Li3N (P6/mmm): calculated and measured properties

Lattice constant c. Calculations give 3.849 Å with r2SCAN+rVV10, 3.741 Å with HSE06+D3, 3.859 Å with rev-vdW-DF2, 3.862 Å with optB86b-vdW, 3.854 Å with optB88-vdW, 3.849 Å with PBEsol, 3.786 Å with LDA, 3.856 Å with r2SCAN, 3.904 Å with revPBE, 3.865 Å with PBE, 3.84 Å with PBE0, 3.858 Å with AM05, 3.838 Å with r2SCAN0 and 3.844 Å with HSE06. Measurements give 3.875 Å (293 K, powder X-ray diffraction), 3.89 Å (Li3N type, hP4), 3.881 Å (diffraction) and 3.87 Å (hexagonal alpha-Li3N, X-ray diffraction).

C11. Calculations give 125 GPa with PBE, 133 GPa with r2SCAN and 143.5 GPa with PET-OMAD-S+D3(BJ) (machine-learned potential). In the lab it is 114 GPa (acoustic slopes of measured phonon dispersion curves).

C44. Calculations give 17.71 GPa with PBE, 19.47 GPa with PET-OMAD-S+D3(BJ) (machine-learned potential) and 18.2 GPa with r2SCAN. Experiment gives 17 GPa (acoustic slopes of measured phonon dispersion curves).

Static dielectric constant. Calculations give 9.821 with r2SCAN+D4, 10.82 with LDA and 9.818 with r2SCAN. In the lab it is 6 (along c, infrared reflectivity) and 10.5 (in the basal plane, infrared reflectivity).

Band gap. Calculations give 2.33 eV with an optimally tuned hybrid, on the r2SCAN structure, 1.21 eV with optB88-vdW, 1.08 eV with PBEsol, 2.37 eV with mBJ, 2.90 eV with PBEsol with ACBN0's U's, on the r2SCAN structure, 1.85 eV with GW (G0W0 from PBEsol), 2.71 eV with PBE0, 1.13 eV with PBE+D3, 1.13 eV with LDA, 1.48 eV with r2SCAN, 3.46 eV with QSGW, on the r2SCAN structure, 1.06 eV with PBE, 2.07 eV with B1WC and 2.30 eV with GW (G0W0 from r2SCAN). Measurements give 2.2 eV (300 K) and 2.18 eV (hexagonal alpha-Li3N, single crystal, optical measurement).

C33. Calculations give 148.9 GPa with PET-OMAD-S+D3(BJ) (machine-learned potential), 152 GPa with r2SCAN and 145.6 GPa with PBE. Measurements give 118 GPa (acoustic slopes of measured phonon dispersion curves).

C12. Calculations give 30.8 GPa with r2SCAN, 23.14 GPa with PET-OMAD-S+D3(BJ) (machine-learned potential) and 31.55 GPa with PBE. Experiment gives 38 GPa (acoustic slopes of measured phonon dispersion curves).

Lattice constant a. Calculations give 3.678 Å with revPBE, 3.609 Å with PBEsol, 3.65 Å with BEEF-vdW, 3.596 Å with PBE0, 3.607 Å with LAK, 3.634 Å with PBE, 3.517 Å with revPBE+D3, 3.584 Å with r2SCAN0, 3.642 Å with BLYP, 3.601 Å with r2SCAN+D4, 3.61 Å with r2SCAN, 3.623 Å with rev-vdW-DF2, 3.543 Å with LDA and 3.596 Å with HSE06. In the lab it is 3.652 Å (hexagonal), 3.66 Å (C32 type (approximately)), 3.665 Å (Li3N type, hP4) and 3.648 Å (α).

Density. Calculations give 1.33 g/cm³ with r2SCAN, 1.308 g/cm³ with PBE, 1.41 g/cm³ with LDA, 1.332 g/cm³ with PBEsol and 1.35 g/cm³ with HSE06. In the lab it is 1.27 g/cm³, 1.3 g/cm³, 1.28 g/cm³ and 1.2954 g/cm³ (hexagonal).